With r2SCAN+rVV10, we obtain for B3N2As [I-4m2, #119] a calculated minimum direct band gap of 1.367 eV.
Calculations on LaPd2Si [R-3m, #166] with LDA+SOC yield an average DOS within approximately ±0.2 eV of the Fermi level of 0.520 states/eV per atom and a ⟨vF⟩ of 5.624 10⁵ m/s.
With r2SCAN, we obtain for Al2STe2 [Imm2, #44] a total (electronic + ionic) dielectric constant of 8.5.
With PET-OMat-S (machine-learned potential), we obtain for HfNb2N [P4/nmm, #129] (remark: without LO-TO splitting) a highest optical phonon frequency at Γ of 518 cm-1.
With r2SCAN, we obtain for CaAgF4 [I4/mcm, #140] a wavenumber of the lowest-lying optical phonon at the Brillouin zone centre (negative if imaginary) of 91.64 cm-1.
Calculations on Mg2C3 (dimagnesium tricarbide) [C2/m, #12] with PBEsol yield a wavenumber of the lowest-lying optical phonon at the Brillouin zone centre (negative if imaginary) of 229.3 cm-1.
Calculations on Al6P2AsSb3 [P3m1] (+1.5% biaxial strain in the (11-20) plane) with r2SCAN+D3(BJ) yield an elastic strain energy of 5.049 meV/atom and an average in-plane stress (σxx + σyy)/2 (tensile > 0) of 2.144 GPa.
Calculations on Cs2AgCl7 [I4/mmm] with PBEsol (remark: doubtful) yield a harmonic mean of the directional hole effective masses of 0.821 m_e.
Calculations on Ni5Al [Cmmm, #65] (uniaxially strained by -1.5% along [001]) with PBEsol+DMFT yield a maximum PM-phase persistent d-shell moment of 0.193 Bohr magnetons, an instantaneous d-shell moment (maximum over sites) of 1.022 Bohr magnetons and a quasiparticle mass enhancement of 1.821.
With HSE06, we obtain for Ba2Ta2Se2OF2 [I4/mmm, #139] a B0 of 84 GPa.
With HISS, we obtain for Cu4TiS4 [I-42m, #121] a calculated band-gap energy of 2.76 eV.
Calculations on V6AlGe [Amm2, #38] with PET-OMat-S (machine-learned potential) (remark: without LO-TO splitting) yield a highest optical phonon frequency at Γ of 391 cm-1.
With HISS, we obtain for PdF4 (palladium(IV) fluoride) [Fdd2, #43] (+2.4% biaxial strain parallel to (001), zero out-of-plane strain) a calculated minimum direct band gap of 3.925 eV.
Calculations on TaGe [P213, #198] with PBEsol yield an average DOS within approximately ±0.2 eV of the Fermi level of 0.320 states/eV per atom.
Calculations on Na3InI3Cl3 [P1] with TASK yield a calculated band-gap energy of 2.80 eV.
With PET-OMat-S (machine-learned potential), we obtain for InAl2NP2 [Imm2, #44] (remark: without LO-TO splitting) a highest optical phonon frequency at Γ of 693 cm-1.
With PET-OMAD-S (machine-learned potential), we obtain for Ir3PtGe4 [P4/mmm, #123] a wavenumber of the lowest-lying optical phonon at the Brillouin zone centre (negative if imaginary) of 26.06 cm-1.
With rSCAN, we obtain for TaNb2AsBi2 [Imm2, #44] a calculated band-gap energy of 0.00 eV.
With r2SCAN+D3(BJ), we obtain for Cd3ZnSeTe3 [R3m, #160] a heat of formation of -0.57 eV per atom.
With HSE06, we obtain for kesterite copper zinc tin selenide (uniaxially strained by -2% along [001]) a calculated band-gap energy of 0.75 eV. In the lab, unstrained Cu2ZnSnSe4 (tetragonal (kesterite or stannite), I-4) shows a band gap of 0.93 eV (300 K, spectroscopic ellipsometry).
With rVV10, we obtain for Sn4SiGe3Se12 [P1] a harmonic mean of the directional hole effective masses of 0.946 m_e, a shear modulus (VRH average) of 14.07 GPa, a polycrystalline Young's modulus (Hill) of 35.48 GPa, a largest normal-mode wavenumber at the simulation cell's Brillouin-zone center of 402.9 cm-1, a formation energy referenced to the P21/c phases of SnGeSe3 and SnSiSe3 of 0.290 meV/atom and a ν_VRH of 0.261.
Calculations on WMoGeSi3 [Cm, #8] with SOGGA11 yield an average DOS within approximately ±0.2 eV of the Fermi level of 0.095 states/eV per atom.
With r2SCAN+D3(BJ)-ATM, we obtain for AlP (aluminum monophosphide) [P42/mnm, #136] (biaxial ε∥ = +1.5%, (100) plane) a wavenumber of the lowest-lying optical phonon at the Brillouin zone centre (negative if imaginary) of 53.16 cm-1, an average high-frequency dielectric constant of 7.160 and a polarization-averaged long-wavelength refractive index of 2.676. In experiments on unstrained AlP (F-43m), the electronic permittivity is 7.5 (300 K). In experiments on unstrained AlP (zincblende, F-43m), the refractive index is 3 (300 K).
With CAM-B3LYP, we obtain for CaF2 (calcium difluoride) [Fm-3m, #225] (uniaxially strained by -0.75% along [110]) a calculated minimum direct band gap of 12.90 eV. Experimentally, unstrained CaF2 (fluorite, Fm-3m) has a smallest direct gap of 11.7 eV (single crystal, Γ15-Γ1 interband transition, above exciton peak, reflection spectra).
With r2SCAN, we obtain for MgAuZn2 [I-4m2, #119] an average DOS within approximately ±0.2 eV of the Fermi level of 0.230 states/eV per atom, a ⟨vF⟩ of 11.38 10⁵ m/s, a shear modulus (VRH average) of 26.45 GPa, a polycrystalline Young's modulus (Hill) of 72.44 GPa, an elastic stiffness constant C11 of 119.8 GPa and an elastic stiffness constant C12 of 70.94 GPa.
Calculations on ZnSn3O4 [Pmm2] with rVV10 yield an average electron effective mass of 0.55 m_e.
Calculations on Ta5Cu [Cmmm, #65] with optB88-vdW yield an atomic volume of 17.3 Å³ per atom.
Calculations on Sc2YAl2N5 [R3m] with PET-OMAD-S (machine-learned potential) yield a shear modulus (VRH average) of 147.2 GPa, a polycrystalline Young's modulus (Hill) of 355.0 GPa, an elastic stiffness constant C11 of 410.6 GPa, an elastic stiffness constant C12 of 115.0 GPa, an elastic stiffness constant C13 of 71.12 GPa and an elastic stiffness constant C33 of 479.0 GPa.
With HSE06, we obtain for MnCo5As [P4/mmm, #123] an average DOS within approximately ±0.2 eV of the Fermi level of 0.403 states/eV per atom, a spin polarization near the Fermi level of -30.37 % and a largest atomic spin magnetic moment of 4.015 Bohr magnetons.
Calculations on BaAgCuAs2 [I-4m2, #119] (lattice parameters set to BaMgCuAs2 values) with PBEsol yield a calculated band-gap energy of 0.00 eV.
With MN15-L, we obtain for Al3GaP2AsSb [Pmm2, #25] an average electron effective mass of 0.29 m_e.
Calculations on Ni2In [Fd-3m, #227] (lattice parameters set to Cu2In values) with r2SCAN (remark: without LO-TO splitting) yield a highest optical phonon frequency at Γ of 272 cm-1.